Simulation summary

The (110) surface of TaRu2 in Pnma was studied in r2SCAN meta-GGA, where its work function equals 4.21 eV.
Within r²SCAN+rVV10, a (100)-oriented surface of La2ScSi2 in P4/mbm, tetragonal is found to have a work function of 3.29 eV.
The (011) surface of ScHf4N5 in Immm was studied in r2SCAN meta-GGA, where its work function equals 2.84 eV.
Within r2SCAN meta-GGA, a (10-10)-oriented surface of C14 TiMn2 is found to have a work function of 4.07 eV.
The (31-2) surface of Co7Al3 in C2/m was studied in r2SCAN meta-GGA, where its work function equals 4.85 eV.
Within DFT (PBEsol), a (105)-oriented surface of Zr2TiN in Immm, orthorhombic is found to have a work function of 3.20 eV.
Within r2SCAN meta-GGA, a (10-12)-oriented surface of Y4GeN3 in P63/mmc, hexagonal is found to have a work function of 2.87 eV.
Within r2SCAN meta-GGA, a (01-15)-oriented surface of Nb3N2 in R-3c, rhombohedral is found to have a work function of 3.40 eV.
The (010) surface of Mg2Cu in Fddd was studied in r2SCAN meta-GGA, where its work function equals 3.79 eV.
Within r2SCAN meta-GGA, a (110)-oriented surface of LuRh in Pm-3m, cubic is found to have a work function of 3.84 eV.
Within DFT (PBEsol), the (321) surface of V in Im-3m is found to have a work function of 4.27 eV. When V (Im-3m) is measured, the work function is 4.3 eV.
Within r2SCAN meta-GGA, a (310)-oriented surface of InSn4Bi in C2/m, monoclinic is found to have a work function of 4.14 eV.